| crystal | symmetry | functional | K0 [GPa] | measured |
|---|---|---|---|---|
| Cd1 Hg1 Se1 Te1 | R3m | Stillinger-Weber (force field) | 47 | - |
| CaYAsS | P4/mmm | PBEsol | 72 | - |
| Nb1 P1 | I4_1md | PET-MAD-S 1.6 (machine-learned potential) | 169 | bulk modulus 207 GPa (synchrotron XRD in a diamond anvil cell) |
| Co2Cu2Al | I4/mmm | EAM (force field) | 94 | - |